Mo4Nb2N3 (C2/m) by MACE-MPA-0 (machine-learned potential) (remark: without LO-TO splitting) → highest Γ-point phonon frequency 487 1/cm
VWCN (R3m) by PBE → in-plane ρλ product 6.994 10⁻¹⁶ Ω m², ρλ along the c-axis 28.45 10⁻¹⁶ Ω m²
Ru5Ir (P-6m2), +2.4% uniaxial strain along [1-100] by PBEsol → total energy per atom referenced to zero strain 11.80 meV per atom, applied uniaxial stress (σ > 0 for tension) 12.10 GPa
titanium monosilicide (Cmmm), [010] axis strained uniaxially by +2% by r2SCAN → V/N 15 A^3/atom
IrSe2 (P-3m1) by rev-vdW-DF2 → theoretical E_gap 0.0 eV; vs observed: IrSe2 (Pnma): optical gap = 1.0 eV (300 K, direct, approximate)
CoRhAl2 (P4/mmm) by PBEsol → in-plane ρλ product 17.94 10⁻¹⁶ Ω m², ρλ along the c-axis 16.08 10⁻¹⁶ Ω m²
InGaSbAs (P3m1) by PBEsol → V/N 29 A^3/atom
ScTaS2 (P-3m1) by PBE → bulk modulus B0 142 GPa
ordered Sn0.625Si0.375 (P1) by PBE → electronic density of states near the Fermi level (within about 0.2 eV) 0.279 states/eV per atom
ordered Hf0.5Zr0.5SiO4 (Pmmm), keeping the HfTiSi2O8 lattice by mBJ → theoretical E_gap 3.4 eV
antimony telluride, atomically thin sheet by BLYP → lowest optical phonon frequency at Γ (imaginary shown as negative) 37.31 1/cm
LaMn4Al8 (I4/mmm) by PBEsol → V/N 15 A^3/atom
fcc copper, under 2.5 GPa by PBEsol → lattice parameter a 3.549 Å, ρ_calc 9.443 g/cm³, avg. NN distance rNN 2.510 Å, shortest Cu–neighbor distance in the first coordination shell 2.510 Å, distance from copper to the furthest atom in its first coordination sphere 2.510 Å, dilatation ΔV/V -1.434 %; vs observed: Cu (Fm-3m) at ambient pressure: a = 3.608 Å; Cu (fcc, Fm-3m) at ambient pressure: density = 8.9 g/cm³ (298 K)
ordered Hg0.5Zn0.5S (Cm), [010] axis strained uniaxially by -3% by HSE06@PBE → theoretical lowest direct bandgap 1.361 eV
InGaO3 (R3c), ε_biax = -0.8% in the (11-20) plane by r2SCAN → V/N 11 A^3/atom; vs observed: unstrained InGaO3 (P63/mmc): volume = 11.42 Å³/atom (diffraction)
Nb3Mo4 (C2/m) by PBE → E_f -0.1 eV per atom
LaYAl2O6 (P4/mmm) by HSE06@PBE → theoretical lowest direct bandgap 5.029 eV
ordered ZnS0.25Se0.5Te0.25 (P3m1), ε_biax = +1.6% in the (0001) plane by PBE → V/N 25 A^3/atom
ordered ZnSe0.25Te0.75 (P-4m2) by PBEsol → E_f -0.5 eV per atom
copper thiophosphate (Pm) by PET-OMAD-S (machine-learned potential) → E_f -0.2 eV per atom
LiPt7 (Fm-3m), [110] axis strained uniaxially by -0.8% by GFN1-xTB (tight binding) → total energy per atom referenced to zero strain 0.344 meV per atom, applied uniaxial stress (σ > 0 for tension) -1.025 GPa
Heusler Co2MnSi by MACE-MPA-0 (machine-learned potential) → lowest optical phonon frequency at Γ (imaginary shown as negative) 230.1 1/cm
monoclinic hafnium oxide by PBE → reciprocal of the direction-averaged inverse hole effective mass 2.456 mₑ
La2Ag4PbGa (R-3m) by r2SCAN+rVV10 → electronic density of states near the Fermi level (within about 0.2 eV) 0.255 states/eV per atom